TiIr in Cmcm was studied in OFR2, where its density of states within about 0.2 eV of the Fermi level equals 0.824 states/eV per atom.
TlCa2IO6 in R3 was studied in LC-ωPBE, where its lowest optical phonon at the zone centre (negative if imaginary) equals 66.52 cm⁻¹.
ordered Mg0.75Cd0.25O in Cmmm was studied in BEEF-vdW, where its energy of formation equals -2.30 eV per atom.
In4PAs3 in P3m1 was studied in DFT-PBEsol, where its bulk modulus equals 58 GPa.
Within DD-RSH-CAM, ordered Mg0.5Hg0.5Te in I-42d (at 1 GPa) is found to have a calculated smallest direct gap of 1.839 eV.
Al4CuIr in P4/mcc was studied in DFT (LDA), where its density of states within about 0.4 eV of the Fermi level equals 0.408 states/eV per atom.
Within r²SCAN+D3(BJ)-ATM, ScLuLa2O6 in P-6m2 is found to have a hole mass (harmonic mean over directions) of 1.679 m_e.
ordered Sn0.5Ge0.5 in P3m1 (at 1.5 GPa) was studied in hybrid DFT (HSE06), where its lowest optical phonon at the zone centre (negative if imaginary) equals 36.91 cm⁻¹.
Li2Na2K4TeSe3 in Fmm2 was studied in AK13, where its mean electron mass equals 0.54 electron masses.
Within hybrid DFT (HSE06), In6P4SbAs in Cm (+3% biaxial strain in the (010) plane, other dimensions held) is found to have a calculated band gap of 0.00 eV.
ScGeS in P4/nmm was studied in DFT-PBEsol, where its density of states within about 0.2 eV of the Fermi level equals 0.326 states/eV per atom, its shear modulus (Hill average) equals 60.10 GPa, its Young's modulus (Hill average) equals 148.8 GPa, its elastic constant C11 equals 203.1 GPa, its elastic constant C12 equals 64.67 GPa and its elastic constant C13 equals 37.87 GPa.
Within PBEsol+D4, GaB3N4 in P-43m is found to have a hole mass (harmonic mean over directions) of 0.685 m_e, a shear modulus (Hill average) of 242.3 GPa, a Young's modulus (Hill average) of 581.0 GPa, a highest zone-centre vibration of the computed cell of 1025 cm⁻¹, an energy of mixing from GaN and BN in the F-43m structure of 331.9 meV/atom and a Poisson's ratio (Hill average) of 0.199.
Cs3HF2 in P-3m1 was studied in HSE06+BSE, where its binding energy of the lowest direct exciton equals 1.253 eV, its energy of the lowest bright exciton equals 3.374 eV and its refractive index at 589 nm with excitons equals 1.770.
Heusler FeCo2Sn in Fm-3m was studied in r²SCAN+rVV10, where its net moment equals 1.50 μB per atom. Measurements on FeCo2Sn (Fm-3m) find a saturation moment per atom of 1.295 μB (film, 5 K, magnetometry).
Nb2CdMgS7 in C2 was studied in hybrid DFT (HSE06), where its density equals 3.239 g/cm³, its mean distance to the nearest neighbour equals 2.346 Å, its lattice constant a equals 7.767 Å, its lattice constant b equals 11.35 Å, its lattice constant c equals 6.415 Å and its β of the conventional cell equals 97.57 °.
Al3Pt2Y in P6/mmm was studied in DFT (r2SCAN), where its volume equals 17.4 Å³ per atom.
Within DFT-PBEsol, ordered Ta0.25Nb0.75 in Cmcm (remark: without LO-TO splitting) is found to have a top optical phonon of 216 cm⁻¹.
VFeCoSn in F-43m was studied in PBEsol+SOC, where its calculated band gap equals 0.00 eV.
Ti3C2P in P6_3/mmc was studied in hybrid DFT (HSE06), where its density of states within about 0.4 eV of the Fermi level equals 0.275 states/eV per atom.
Within DFT (r2SCAN), CuLiSc4 in Cmmm is found to have a volume of 20.6 Å³ per atom.
WKRb2S4 in I-42m was studied in PET-MAD-S 1.6 (machine-learned potential), where its volume equals 31.5 Å³ per atom.
Within rVV10, Nb4B2SnS in P-6m2 is found to have a density of states within about 0.2 eV of the Fermi level of 0.412 states/eV per atom.
Within SevenNet-0 (machine-learned potential), AlP in P4_2/mnm (+0.5% biaxial strain in the (100) plane) is found to have a volume of 21.3 Å³ per atom.
PbCdSSe in P3m1 was studied in DFT-PBEsol, where its volume equals 30.5 Å³ per atom.
Within DFT (r2SCAN), PdMnFe2 in Cmmm (remark: not the ground state; doubtful) is found to have a volume of 13.7 Å³ per atom.
Within DFT (LDA), BiLi2IO6 in Fm-3m is found to have a mean electron mass of 0.23 electron masses.
Within SevenNet-0 (machine-learned potential), LaCu2InO4 in P-3m1 (+3% biaxial strain in the (0001) plane) is found to have a lowest optical phonon at the zone centre (negative if imaginary) of 28.93 cm⁻¹.
ZnPb3STe2Se in Pm was studied in HSE03, where its volume equals 31.4 Å³ per atom.
NaIrSe2 in R3m was studied in DFT (r2SCAN), where its density equals 7.421 g/cm³, its mean distance to the nearest neighbour equals 2.648 Å, its lattice constant a equals 3.805 Å, its lattice constant c equals 19.98 Å and its mean distance from the Na site to its 16 nearest neighbours equals 3.521 Å.
Within MACE-MPA-0 (machine-learned potential), TlLiMg2Se4 in Cm is found to have a shear modulus (Hill average) of 14.23 GPa, a Young's modulus (Hill average) of 37.25 GPa, a Poisson's ratio (Hill average) of 0.308, a longitudinal speed of sound in a polycrystal of 3.465 km/s, a transverse speed of sound in a polycrystal of 1.824 km/s and an elastic Debye temperature of 200.1 K.
KSbO2 in C2/c was studied in hybrid DFT (HSE06), where its density equals 4.095 g/cm³, its mean distance to the nearest neighbour equals 2.138 Å, its lattice constant a equals 7.905 Å, its lattice constant b equals 8.674 Å, its lattice constant c equals 5.581 Å and its β of the conventional cell equals 125.2 °.
O in C2/m was studied in r²SCAN+D4, where its volume equals 11.7 Å³ per atom.